DFT results

AuGaGeSe₄ (I4̄) by GGA-PBEsol -> atomic volume 24.2 Å³ per atom
FeCoSe (P-3m1) by r²SCAN+D3(BJ) -> density ρ 6.642 g/cm3, average distance from each atom to its closest neighbor 2.400 Å, a 4.016 Å, unit-cell edge length c 6.936 Å, average Co-site bond length (10 nearest neighbors) 2.550 Å
BaCu₂Se₂ (Pnma), -1.2% equibiaxial strain in (001) by evGW0@r²SCAN -> calculated electronic band gap 1.22 eV; vs measured: unstrained BaCu2Se2 (Pnma): band gap 1.8 eV (powder, 295 K, diffuse reflectance)
CdIn₄Se₇ (C2/c), with the lattice vectors of CdGa₄Se₇ by evGW0@r²SCAN -> calculated minimum direct band gap 1.456 eV
La₂Y₂PtCu₃ (Pmm2), Pmm2 ordering, 50% unlike pairs by GGA-PBEsol -> atomic volume 22.6 Å³ per atom
y-Y₂Si₂O₇, -1% equibiaxial strain in (001) by GGA-PBEsol -> calculated minimum direct band gap 5.305 eV
weberite-type Gd₃NbO₇ (C222₁) by HSE -> calculated electronic band gap 4.16 eV
IrSb (P6₃/mmc) by DFT-LDA -> atomic volume 18.8 Å³ per atom
FeRu₄In₅ (P4/mmm), at 5 GPa by AM05 -> net magnetic moment μ 0.22 Bohr magnetons per atom
FeGeAl (I4mm) by DFT-LDA -> density of states N(E) averaged over approximately EF ± 0.2 eV 0.521 states/eV per atom, ⟨vF⟩ 2.685 10⁵ m/s, spin polarisation of the electronic states near the Fermi level -14.76 %, largest local spin magnetic moment μ_spin 0.908 μ_B
Ni₂AgRu₄ (Imm2) by r²SCAN -> heat of formation 0.23 eV atom⁻¹
GeTe₃ (P2₁/m) by DFT-LDA -> density of states N(E) averaged over approximately EF ± 0.2 eV 0.561 states/eV per atom
Zn₂Si₂P₃Sb (C2) by HSE -> CBM effective mass 0.29 m₀
MgCd2HgS4 (I-42m), +1.6% uniaxial strain along [100], other dimensions held by HSE -> calculated electronic band gap 2.16 eV
Sc₆IrCo₅ (Cmmm), uniaxial strain ∥ [001]: +4.5% by HSE12s -> net magnetic moment μ 0.17 Bohr magnetons per atom
Hg₄S₂SeTe (P3m1) by HSE06+D3(BJ) -> calculated electronic band gap 0.00 eV